Computed values

BiAl7C32N16H32Br24 (C2) by r²SCAN+D4 => magnetic moment per atom 0.0 μ_B/atom
ordered GaAs0.25P0.75 (P-43m) by an optimally tuned hybrid (PBE-based) => tuned amount of Fock exchange in the short range 22.5 %, mean-square spread of the Wannier orbital chosen for optimal tuning 3.44 Å²
Cu16Cd8Sn7GeTe32 (I-42m) by r²SCAN+rVV10 => volume per atom 30 Å^3/atom
CrMn2AlB4 (Pmmm) by r²SCAN => K_0 150 GPa
platinum disulphide (PtS2) (R-3m) by HSE06+D3 => volume per atom 19 Å^3/atom; vs expt.: PtS2 (P-3m1): volume 18.26 Å³/atom (diffraction)
Sc3S (Cmcm) by r²SCAN+rVV10 (remark: the magnetic order is undecided) => magnetic moment per atom 0.0 μ_B/atom
Zr2Ge (I4/mcm) by BEEF-vdW => magnetic moment per atom 0.0 μ_B/atom
CeZnGeO (P4/nmm) by r²SCAN => computed bandgap energy 0.0 eV
ScSbO4 (Pbcn) by r²SCAN+rVV10 => K_0 171 GPa
ordered Hf0.5Zr4.5In (P4/mmm), (001) surface by the study of adsorption in HSE06+D4 (starting from r²SCAN's structures) => HSE06+D4 adsorption energy of hydrogen -1.16 eV, energy of adsorption of OH from the D4-corrected HSE06 hybrid functional -2.17 eV, hydrogen adsorption energy minus OH adsorption energy from HSE06 with the D4 dispersion correction 1.01 eV
HfTi3C4 (Pm-3m) by r²SCAN => formation energy from the elements -1.0 eV per atom
YNi2P2 (I4/mmm) by r²SCAN => volume per atom 14 Å^3/atom